crystal; symmetry; system; method; result; expt.
chalcopyrite CdGeAs2; -; -; DFT (r2SCAN); crystallographic density Dx 5.49 g/cm3; density 5.6 g/cm³ (chalcopyrite, 298 K, crystalline)
MoTcRh2; P-6m2, hexagonal; -; DFT (r2SCAN); magnetic moment per atom 0.00 μ_B/atom; -
YTl2; P6/mmm, hexagonal; -; DFT (r2SCAN); magnetic moment per atom 0.00 μ_B/atom; -
RbGeCl3; P21/m, monoclinic; -; hybrid DFT (HSE06); theoretical smallest direct gap 4.68 eV; optical gap 3.9 eV (powder, UV-visible absorption edge)
HfCo2Si2; I4/mmm, tetragonal; kelvin: 600; PBEsol+DMFT at 600 K, paramagnetic; "charge gap of the paramagnetic DMFT solution 0.0 eV; DFT+DMFT mass enhancement factor 1.2; electronic specific heat coefficient γ per formula unit from dynamical mean-field theory 8.6 mJ/(mol K²); maximum persistent local magnetic moment along one axis in the paramagnetic state (DMFT) 0.1 μ_B; largest unscreened (instantaneous) local moment along one axis within DMFT 1.29 μ_B"; -
BaSn(BO3)2; R-3; -; DFT (r2SCAN); "crystallographic density Dx 4.80 g/cm3; decomposition energy (negative if stable) -22 meV atom⁻¹; cohesive energy (E_coh) 6.08 eV/atom"; -
KAuF6; R-3, rhombohedral; -; r2SCAN+rVV10; "pressure coefficient of the mean refractive index 24.69 10⁻³ per GPa; max. stress optical coefficient (SOC) 10.5 per TPa; maximum acousto-optical figure of merit n⁶p²/(ρv³) for longitudinal sound waves 17.73 10⁻¹⁵ s³/kg; Brillouin figure (n⁷p²/ρv)_max 184.8 10⁻⁹ m² s/kg"; -
YBi2O4Cl; P4/mmm, tetragonal; -; r2SCAN+rVV10; "crystallographic density Dx 7.66 g/cm3; decomposition energy (negative if stable) -88 meV atom⁻¹; cohesive energy (E_coh) 5.07 eV/atom"; -
LuCuTe2; Pnma, orthorhombic; -; hybrid DFT (HSE06); theoretical smallest direct gap 1.14 eV; -
Li3MnO3F; Pmmm, orthorhombic; -; r2SCAN+U; "largest local moment 2.60 μ_B; magnetisation μ0M 0.00 T; energy by which FM order is favored over the best competing order -40.9 meV per magnetic atom"; -
LuZr2Be3B3; P-6m2; -; r2SCAN, from the optical spectrum; Drude plasma frequency 4.60 eV; -
sinoite (Si2ON2); -; -; DFT (r2SCAN); incompressibility 136 GPa; -
CaSiH; Cmcm, orthorhombic; -; anisotropic Eliashberg theory in r2SCAN; superconducting transition temperature from anisotropic Eliashberg theory with the r2SCAN functional 2.7 K; -
α-LiAlO2; R-3m; -; r2SCAN+D4; V/N 7.9 Å³ per atom; LiAlO2 (P41212): volume 10.52 Å³/atom (diffraction)
BaHI; P4/nmm, tetragonal; -; DFT (r2SCAN); high-frequency dielectric constant ε∞ (r2SCAN) 4.23; -
Cs2NaAlP2; Ibam, orthorhombic; -; r2SCAN, of the electrons alone, at long wavelengths; optical birefringence 0.258; -